First-principles data

revM06 predicts that BaSrTl4Te4 (P2/m) has a computed minimum direct energy gap of 3.202 eV.
HSE06 hybrid DFT predicts that scheelite-type CaMoO4 (I41/a) (at 8 GPa) has a computed minimum direct energy gap of 4.999 eV. In the lab, CaMoO4 (tetragonal scheelite, I41/a) at ambient pressure shows a band gap of 4.5 eV (single crystal, optical absorption).
HSE06+D3 gives C11H24Cl6Al2Te2 (P-1) a computed minimum direct energy gap of 5.260 eV.
r2SCAN meta-GGA gives Ti4IrRh3As4 (P-43m) a computed minimum direct energy gap of 1.085 eV.